DFT results

Cd1 Cs1 Se3 Tb1 (No. 63); revPBE; volume 34.8 Å^3/atom [experimental value: volume 31.23 Å³/atom (153 K, diffraction)]
rock salt rubidium fluoride (No. 225); LDA; electronic part of the relative permittivity (ε_el) 2.23 [experimental value: electronic permittivity 1.9 (NaCl type, infrared reflectivity oscillator fit)]
PbCuAsS3 (Pmn21), on the r2SCAN structure; B3LYP; calculated electronic band gap 2.09 eV [experimental value: band gap 1.33 eV (295 K)]
Pb3 Y5 (No. 193); HSE06+D3; magnetization M 0.00 μB per atom
Ba(IO3)2·H2O (C2/c); PBE+D3; volume 15.0 Å^3/atom [experimental value: volume 14.91 Å³/atom (diffraction)]
rock-salt MnO (Fm-3m); r²SCAN0; volume 10.8 Å^3/atom [experimental value: volume 10.96 Å³/atom (diffraction)]
B1 lanthanum phosphide; revPBE; formation enthalpy -1.59 eV per atom [experimental value: formation enthalpy -72.2 kcal/mol (NaCl type)]
LaOs2 (P63/mmc); AM05; magnetization M 0.00 μB per atom
α-ThC2 (C2/c); B3LYP; unit cell dimension a 6.848 Å; b-axis length 4.239 Å; unit-cell edge length c 6.852 Å; β 102.49 degrees [experimental value: a = 6.691, b = 4.231, c = 6.744 Å (monoclinic C2/c, powder, on the paper's own axes)]
iron trigallide (FeGa3) (No. 136); revPBE+D3; volume 15.4 Å^3/atom [experimental value: volume 16.12 Å³/atom (diffraction)]
zircon-type yttrium arsenate; revTPSS; volume 13.3 Å^3/atom [experimental value: volume 12.40 Å³/atom (diffraction)]
Ga3 Nb5 (No. 140); PBE; formation enthalpy -0.34 eV per atom [experimental value: formation enthalpy -212 kJ/mol (powder, high-temperature direct synthesis calorimetry)]
praseodymium calcium oxyborate (Ca4PrO(BO3)3) (No. 8); LDA; unit cell dimension a 8.020 Å; b-axis length 15.725 Å; unit-cell edge length c 3.554 Å; β 101.26 degrees [experimental value: a = 8.135, b = 16.067, c = 3.602 Å (295 K, powder XRD, on the paper's own axes)]
thallous oxide (Tl2O) (No. 166); RPBE (remark: it relaxed far from the starting structure); formation enthalpy -0.53 eV per atom [experimental value: formation enthalpy -180.8 kJ/mol]
Cr2N (P-31m); BEEF-vdW; volume 10.0 Å^3/atom [experimental value: volume 9.97 Å³/atom (diffraction)]
Ba3 Ge1 S5 (No. 62); r²SCAN0; calculated electronic band gap 4.22 eV [experimental value: band gap 3.0 eV (orthorhombic, single crystal)]